formula, space group, system, functional, remark, result, observed
ordered Zr0.25Ti0.75Si0.75Ge0.25, Pm, -, PBE, -, cell volume per atom 16 A^3/atom, -
ordered Hf0.25Zr0.5Ti0.25O2, C222, -2% uniaxial strain parallel to [100], r²SCAN, doubtful, m_h* (harmonic average over directions) 3.115 m_0, -
CaYVO4, Cmcm, -, r²SCAN, -, total magnetic moment per atom 0.0 Bohr magnetons per atom, -
ordered IrGe0.25Si0.75, R3, -, PET-OMat-S (machine-learned potential), -, heat of formation -0.5 eV/atom, -
2H-CuInO2, -, +1% uniaxial strain parallel to [0001], PET-OMAD-S (machine-learned potential), without LO-TO splitting, highest optical phonon frequency at Γ 689 cm-1, "unstrained CuInO2 (3-layer polytype, R-3m): highest zone-centre phonon 678 cm⁻¹ (powder, Raman)"
ordered Cd0.5Zn0.5Ge2O5, Amm2, -, PBEsol, doubtful, m_h* (harmonic average over directions) 1.287 m_0, -
orthorhombic BaTiO3, -, +1.5% uniaxial strain parallel to [100], PBE, -, lattice parameter along the a axis 4.039 Å; lattice parameter b 5.739 Å; lattice constant c 5.776 Å; mass density 5.784 g/cc; average nearest-neighbour interatomic distance 2.077 Å; minimum first-shell distance around Ti 1.858 Å, "BaTiO3 (Amm2): a = 3.983, b = 5.675, c = 5.695 Å (diffraction, on the paper's own axes); unstrained BaTiO3 (tetragonal, P4mm): density 6.016 g/cm³ (powder, X-ray density, XRD Rietveld)"
FeNi5O6, C2/m, -, SevenNet-0 (machine-learned potential), not the ground state; without LO-TO splitting, highest optical phonon frequency at Γ 519 cm-1, -
IrCuAl2, P4/mmm, -2% equibiaxial strain in (100), PBE, -, lattice constant c 5.911 Å; mass density 9.641 g/cc; average nearest-neighbour interatomic distance 2.582 Å; minimum first-shell distance around Ir 2.603 Å; maximum first-shell Ir–neighbour separation r_max 2.603 Å; strain perpendicular to the (100) plane 2.549 %, -
ordered In0.5Ga0.5S, -, "free-standing 2D crystal, lattice fixed to that of InGaSe2", HSE06, -, calculated minimum direct band gap 1.964 eV, -
LiGaHf2O6, Pmm2, -, PBEsol, -, mass density 6.647 g/cc; average nearest-neighbour interatomic distance 1.987 Å; lattice parameter along the a axis 3.410 Å; lattice parameter b 7.912 Å; lattice constant c 4.904 Å; avg. NN distance at the Ga site (8 neighbors) 2.278 Å, -
Ti6Fe16Ir7, Fm-3m, -, PBE, -, total magnetic moment per atom 1.0 Bohr magnetons per atom, -
Sr2HfMnO6, P4/mmm, -, PET-OMat-S (machine-learned potential), not the ground state, elastic stiffness coefficient c44 84.41 GPa, -
ordered Ta1.5Nb0.5VN3, P321, -0.8% equibiaxial strain in (0001), PBEsol, -, cell volume per atom 10 A^3/atom, -
alpha-LiGaO2, R-3m, -, PBE0@PBE, -, calculated band gap E_g 6.5 eV, LiGaO2 (Pna21): band gap 5.2 eV
SrPbZr2O6, Pmm2, -, LDA, without LO-TO splitting, highest optical phonon frequency at Γ 762 cm-1, -
perovskite YCrO3, -, FM, PBE, -, maximum local spin moment 2.370 Bohr magnetons, "YCrO3 (Pnma): ordered moment 2.45 μB (for Cr, at 12 K, by neutron diffraction, on a powder)"
KFeSn3O8, Cm, -, PBE+U, -, cell volume per atom 14 A^3/atom, -
Ag3AsSe3, R3c, at a pressure of 6 GPa, r²SCAN, -, calculated minimum direct band gap 1.101 eV, -
Ga2PAs, Pmc21, +3.6% uniaxial strain along [010], PBE, -, cell volume per atom 23 A^3/atom, -
Ni2CuZn3, P4/mmm, -2% equibiaxial strain in (110), PET-OMat-S (machine-learned potential), -, strain energy 6.267 meV per atom; average in-plane stress (σ_xx + σ_yy)/2 (tensile > 0) -4.298 GPa, -
CaZn2P2, P-3m1, -2% biaxial strain in the (0001) plane, PBEsol, -, effective mass of electrons 0.33 m_0, -
RuIr2Co3, P3m1, -, MACE-MPA-0 (machine-learned potential), -, B_0 278 GPa, -
Li2PdSb, F-43m, -, PBEsol, -, mass density 6.449 g/cc; average nearest-neighbour interatomic distance 2.725 Å; lattice parameter along the a axis 6.294 Å; avg. NN distance at the Sb site (8 neighbors) 2.725 Å, -